- CaMgSi in Pnma: PW91 calculated VBM–CBM gap 0.00 eV; vs experiment: band gap 0.26 eV (photoemission)
- W<sub>2</sub>Re in Fmmm, (001) face, thickness t = 19.8 Å: revPBE calculated VBM–CBM gap 0.00 eV
- yttrium nitride, (001) slab, ~12 Å thick, outermost Y replaced by Sc: PBE calculated VBM–CBM gap 0.00 eV
- MnO, (001) film, about 11 Å thick, with Ni for the outermost Mn: PBE calculated VBM–CBM gap 0.00 eV
- Pb<sub>2</sub>HfSnO<sub>6</sub> in Pmm2: HSE06@PBE calculated VBM–CBM gap 3.46 eV
- fluorite-type lead fluoride, (111) face, thickness t = 6.8 Å: HSE06@PBE calculated VBM–CBM gap 5.70 eV; vs experiment: bulk PbF2 (Fm-3m): band gap 5.84 eV (298 K, reflectance)
- Ti<sub>3</sub>NbN<sub>4</sub> in I4/mmm, (100) face, thickness t = 4.3 Å: optB88-vdW calculated VBM–CBM gap 0.00 eV
- ordered Mg<sub>0.5</sub>Zn<sub>0.5</sub>Se in P6<sub>3</sub>mc, (10-10) face, thickness t = 7.2 Å: PBE calculated VBM–CBM gap 1.63 eV
- ordered Ga<sub>0.5</sub>In<sub>0.5</sub>N in P3m1: r2SCAN calculated VBM–CBM gap 0.67 eV; vs experiment: Ga0.5In0.5N (alloy, wurtzite, P63mc): band gap 1.75 eV (film, 295 K, optical absorption)
- ordered Ga<sub>0.5</sub>Al<sub>0.5</sub>P<sub>0.5</sub>As<sub>0.5</sub> in P3m1, (11-20) face, thickness t = 9.8 Å: r2SCAN calculated VBM–CBM gap 1.72 eV
- aluminum antimonide in F-43m, (110) face, thickness t = 8.7 Å: GLLB-SC calculated VBM–CBM gap 1.44 eV; vs experiment: bulk AlSb (F-43m): band gap 1.6 eV
- Mg<sub>2</sub>SnBr<sub>6</sub> in C2/m: HSE06@PBE calculated VBM–CBM gap 3.50 eV
- anatase TiO2 in I41/amd, (110) surface, 6.7 Å film: HSE06 calculated VBM–CBM gap 3.61 eV; vs experiment: bulk TiO2 (I41/amd): band gap 3.4 eV
- WSSe in P-3m1, sheet, 3 layers: r2SCAN+rVV10 calculated VBM–CBM gap 0.89 eV; vs experiment: WSSe (P3m1): optical gap 1.89 eV (film, 1 layer, 4 K, reflectance contrast and photoluminescence)
- ferroelectric lithium niobate: HSE06@PBE calculated VBM–CBM gap 5.46 eV; vs experiment: band gap 4.19 eV (ultraviolet reflectivity)
- CuSi<sub>2</sub>P<sub>3</sub> in P3m1: PBE calculated VBM–CBM gap 0.00 eV
- half-Heusler HfPtGe, (110) face, thickness t = 6.5 Å: PBEsol calculated VBM–CBM gap 0.00 eV
- w-aluminum nitride, (11-20) face, thickness t = 9.4 Å: HSE06@PBE calculated VBM–CBM gap 4.22 eV; vs experiment: bulk AlN (P63mc): band gap 6.1 eV
- ordered Ge<sub>0.5</sub>Si<sub>0.5</sub>O<sub>2</sub> in Cmmm, (010) face, thickness t = 9.2 Å: HSE03 calculated VBM–CBM gap 3.59 eV
- barium disilicide in P6/mmm, (11-20) face, thickness t = 4.1 Å: LDA calculated VBM–CBM gap 0.00 eV; vs experiment: bulk BaSi2 (orthorhombic, BaSi2 type, Pnma): band gap 1.3 eV (300 K, indirect; one of two listed values)
- Y<sub>3</sub>Ag<sub>2</sub>, (100) slab, ~8 Å thick, outermost Ag replaced by Cu: LDA calculated VBM–CBM gap 0.00 eV
- TiSnSe<sub>4</sub> in Imma, (110) face, thickness t = 10.4 Å: PBEsol calculated VBM–CBM gap 0.47 eV
- HfZrO<sub>3</sub>Te in Pmm2: r2SCAN calculated VBM–CBM gap 0.93 eV
- ordered MoS<sub>0.25</sub>Se<sub>1.75</sub> in Cm, 2D slab, 1 layer thick: r2SCAN+rVV10 calculated VBM–CBM gap 1.59 eV